DFT results

crystal; symmetry; case; observed; theory; result
alpha-GeTe; R3m; -; Poisson's ratio = 0.27 (resonant ultrasound spectroscopy at room temperature), longitudinal speed of sound = 3.384 km/s (rhombohedral, ceramic, 300 K, ultrasonic flaw detector), transverse speed of sound = 1.8 km/s (polycrystal, resonant ultrasound spectroscopy), Debye temperature = 166 K (calorimetric, from liquid-helium-range heat capacity); PBE; "C33 37.08 GPa; C44 26.39 GPa; νH 0.203; vL (polycrystal) 3.321 km/s; transverse wave speed cT in a polycrystalline solid 2.029 km/s; Debye temperature ΘD from the average sound velocity 220.0 K"
ordered CdSe0.25Te0.75; P4/mmm; -; -; PBE; "C33 85.38 GPa; C44 19.02 GPa; νH 0.302; vL (polycrystal) 3.418 km/s; transverse wave speed cT in a polycrystalline solid 1.820 km/s; Debye temperature ΘD from the average sound velocity 199.8 K"
Ba1 Br2 Cl1 Cs1; P4/mmm; on the lattice of CsPbClBr2; -; PBE; "C33 78.41 GPa; C44 1.71 GPa"
alpha-AlF3; -; on the lattice of GaF3; -; r2SCAN; "C33 178.3 GPa; C44 84.00 GPa; νH -0.146; vL (polycrystal) 6.244 km/s; transverse wave speed cT in a polycrystalline solid 4.688 km/s; Debye temperature ΘD from the average sound velocity 663.5 K"
Cd2 Mg1 Se3; P3m1; -; -; PBEsol; "C33 78.77 GPa; C44 13.21 GPa; νH 0.364; vL (polycrystal) 3.808 km/s; transverse wave speed cT in a polycrystalline solid 1.762 km/s; Debye temperature ΘD from the average sound velocity 195.7 K"
BaTaS3; P63/mmc; -; -; r2SCAN; "C33 165.1 GPa; C44 0.71 GPa; νH 0.395"
ordered Na0.5Li2.5Bi; P3m1; on the lattice of NaLi5Sb2; -; PBEsol; "C33 66.39 GPa; C44 13.58 GPa; νH 0.226; vL (polycrystal) 3.553 km/s; transverse wave speed cT in a polycrystalline solid 2.114 km/s; Debye temperature ΘD from the average sound velocity 252.7 K"
Se2 Ta1; P63/mmc; -; -; optB88-vdW; "C33 46.99 GPa; C44 6.06 GPa; νH 0.292"
ReSSe; P63mc; -; -; PBE+D3(BJ); "C33 67.82 GPa; C44 21.32 GPa"
wurtzite CdTe; P63mc; -; CdTe (zincblende, F-43m): Poisson's ratio = 0.41, longitudinal speed of sound = 3.4 km/s (300 K), transverse speed of sound = 1.7 km/s (300 K), Debye temperature = 160 K (calorimetric, low-temperature limit); PBE; "C33 61.32 GPa; C44 11.44 GPa; νH 0.351; vL (polycrystal) 3.145 km/s; transverse wave speed cT in a polycrystalline solid 1.506 km/s; Debye temperature ΘD from the average sound velocity 153.0 K"
Na2 Se1; P63/mmc; -; -; r2SCAN; "C33 31.52 GPa; C44 17.68 GPa"
Bi1 Hf2 K1 O6; P4/mmm; -; -; PBE; "C33 350.6 GPa; C44 66.82 GPa; νH 0.279; vL (polycrystal) 5.771 km/s; transverse wave speed cT in a polycrystalline solid 3.194 km/s; Debye temperature ΘD from the average sound velocity 437.7 K"
Ge2 Pb1 Si5; R3m; -; -; GFN1-xTB (tight binding); "C33 116.9 GPa; C44 22.76 GPa"
ordered MgS0.5Se0.5; R3m; -; -; PBE+D3(BJ); "C33 79.54 GPa; C44 14.27 GPa"
RbI; P63/mmc; at 1 GPa; -; PBE; "C33 23.87 GPa; C44 9.60 GPa"
HfSnS4; P-3m1; on the lattice of HfSnSe4; -; PBE+D3(BJ); "C33 7.46 GPa; C44 5.49 GPa"
Cd2SSe; P-4m2; -; -; AM05; "C33 67.38 GPa; C44 24.87 GPa; νH 0.354; vL (polycrystal) 3.851 km/s; transverse wave speed cT in a polycrystalline solid 1.830 km/s; Debye temperature ΘD from the average sound velocity 204.9 K"
ordered Na0.5Li0.5Br; P4/mmm; -; -; PBEsol; "C33 50.38 GPa; C44 12.40 GPa; νH 0.254; vL (polycrystal) 3.620 km/s; transverse wave speed cT in a polycrystalline solid 2.077 km/s; Debye temperature ΘD from the average sound velocity 240.8 K"
ordered Sn0.5Si0.5S2; P-4m2; -; -; PBE+D3(BJ); "C33 26.45 GPa; C44 12.02 GPa; νH 0.269"
wurtzite ZnTe; P63mc; -; ZnTe (F-43m): Poisson's ratio = 0.31, longitudinal speed of sound = 3.8 km/s (298 K), Debye temperature = 223 K; PBEsol+D3(BJ); "C33 96.81 GPa; C44 16.21 GPa; νH 0.337; vL (polycrystal) 3.748 km/s; transverse wave speed cT in a polycrystalline solid 1.860 km/s; Debye temperature ΘD from the average sound velocity 205.1 K"
Pb3SSeTe; P3m1; -; -; r²SCAN+rVV10; "C33 74.14 GPa; C44 47.14 GPa; νH 0.262; vL (polycrystal) 3.383 km/s; transverse wave speed cT in a polycrystalline solid 1.921 km/s; Debye temperature ΘD from the average sound velocity 205.5 K"
B1 P1; P-6m2; -; B1 P1 (F-43m): Poisson's ratio = 0.19; rev-vdW-DF2; "C33 27.41 GPa; C44 6.19 GPa; νH 0.231"
Be3CoO4; I-42m; -; -; r²SCAN+rVV10; "C33 270.3 GPa; C44 144.8 GPa; maximum spin magnetic moment on a single atom 2.348 μ_B; νH 0.277; vL (polycrystal) 9.389 km/s; transverse wave speed cT in a polycrystalline solid 5.215 km/s"
Sn2S2SeTe; P3m1; -; -; PBE+D3; "C33 25.08 GPa; C44 8.81 GPa"